DFT results

AlSe [R3m] by G0W0 with spin-orbit coupling → computed band gap 2.21 eV
Bi2Te3 [C2/m] by r2SCAN+rVV10 → lowest optical vibration 26 cm⁻¹, highest vibration at Γ, with the longitudinal shift 145 cm⁻¹
DyMgAl [P-62m] by r²SCAN → bulk modulus 61 GPa
Ga3Te [R-3m] by r2SCAN+rVV10 → ratio of the second-greatest to the greatest of the three principal plasma energies 0.92, share of sunlight that a flat surface absorbs 21 %, transmittance of daylight through a film 10 nm thick 14 %, plasmonic quality −ε1/ε2 at 633 nm 1.04, reflectance at 633 nm 79 %, contrast of the reflectance between polarisations at 633 nm 1 points
KAs [P212121] by HSE06 → computed band gap 1.32 eV
AgAl3As2Se2(001) [P-4m2] by r²SCAN → surface energy 0.34 J/m2
CaY2O4 [Pnma] by PBE0 (remark: without LO-TO splitting) → highest zone-center phonon frequency 658 cm-1
HfFe6Ge6 [P6/mmm] by r²SCAN → volume 13.8 Å³/atom; vs measured: volume 13.48 Å³/atom (diffraction)
AgInSnS4 [Imma] by Boltzmann equation in r2SCAN+rVV10 → share of the lattice thermal conductivity that is tunnelling between modes at 300 K by the Boltzmann equation in r2SCAN 8.63 %, ratio of the best direction's lattice thermal conductivity to the worst's at 300 K by the Boltzmann equation in r2SCAN 1.26, lattice thermal conductivity in its worst direction at 300 K by the Boltzmann equation in r2SCAN 2.05 W/(m K), mean width of the phonons, as a share of their frequency, at 300 K by the Boltzmann equation in r2SCAN 2.85 %, mean lattice thermal conductivity at 300 K by the Boltzmann equation in r2SCAN 2.37 W/(m K), mean lattice thermal conductivity in r2SCAN with dispersion forces at 300 K in grains of 20 nm 1.05 W/(m K)
Sc3AlSi2(001) [Immm] by r²SCAN → surface energy 1.17 J/m2
AuSb3 [R-3m] by linear response in r2SCAN → electron-phonon coupling λ in r2SCAN 1.04
MnFe2Ga3 [C2/m], double counting: fixed, bands: r2scan, kelvin: 600 by r2SCAN+DMFT at 600 K with a fixed double counting → resistivity's change with a tenth of the assumed scattering rate 5 %, paramagnet's power factor at 600 K by DMFT 0.0 μW/(cm K²), paramagnet's electronic thermal conductivity at 600 K by DMFT 8.6 W/(m K)
ZnAlSbTe [R3m] by Boltzmann equation in the hybrid HSE06 → share of the lattice thermal conductivity that is tunnelling between modes at 300 K by the Boltzmann equation in HSE06 0.26 %, ratio of the best direction's lattice thermal conductivity to the worst's at 300 K by the Boltzmann equation in HSE06 1.13, lattice thermal conductivity in its worst direction at 300 K by the Boltzmann equation in HSE06 14.23 W/(m K), mean width of the phonons, as a share of their frequency, at 300 K by the Boltzmann equation in HSE06 0.62 %, mean lattice thermal conductivity in HSE06 at 300 K 15.44 W/(m K)
Ba3OTe2 [Pnma] by r²SCAN → formation energy -2.32 eV/atom
chalcopyrite BeSiAs2(110) [I-42d] by r2SCAN+rVV10 → ionization energy 5.45 eV
Cu2GaBS4 [I-4], temperature: 600, bands: hse06, carriers: holes, doping: 19 by strained cells' levels (r2SCAN, without spin-orbit coupling) → holes' deformation potential 1.2 eV
LaZrSbO6 [Pna21] by r2SCANh → net magnetic moment 0.00 μB/atom
NaMg2F5 [Cmcm] by r²SCAN → bulk modulus 70 GPa
BaCr2O6 [Cmcm] by r2SCANh → volume 14.3 Å³/atom
M-YTaO4 [C2/c] by r²SCAN → net magnetic moment 0.00 μB/atom
TmCrB4 [Pbam] by r²SCAN → free path beyond which half of the heat is carried at 300 K by the Boltzmann equation in r2SCAN 503.4 nm, share of the heat-carrying phonons' scattering that is by four-phonon collisions at 300 K by the Boltzmann equation in r2SCAN 1.3 %, rise in the lattice thermal conductivity in r2SCAN at 300 K with one isotope of each element 3.6 %
Zr3SnO8 [P2], temperature: 300, mass of: Zr, mass: 47.9 by Boltzmann equation in r2SCAN, with Zr's mass set to 47.9 → share of the lattice thermal conductivity that is tunnelling between modes at 300 K by the Boltzmann equation in r2SCAN, with one element's mass changed 6.50 %, share of the heat-carrying phonons' scattering that is by four-phonon collisions at 300 K by the Boltzmann equation in r2SCAN, with one element's mass changed 3.0 %, free path beyond which half of the heat is carried at 300 K by the Boltzmann equation in r2SCAN, with one element's mass changed 24.3 nm, lattice thermal conductivity along a at 300 K by the Boltzmann equation in r2SCAN, with one element's mass changed 9.17 W/(m K), lattice thermal conductivity along b at 300 K by the Boltzmann equation in r2SCAN, with one element's mass changed 6.07 W/(m K), lattice thermal conductivity along c at 300 K by the Boltzmann equation in r2SCAN, with one element's mass changed 8.52 W/(m K)
GeO2 [I-43m] by TASK → computed excess of the least direct gap over the band gap in TASK 0.05 eV
ZnGa2GeN4 [I-42m] by evGW0 from r2SCAN → least direct gap by evGW0 3.42 eV; vs measured: ZnGa2GeN4 (alloy, P63mc): band gap 3.02 eV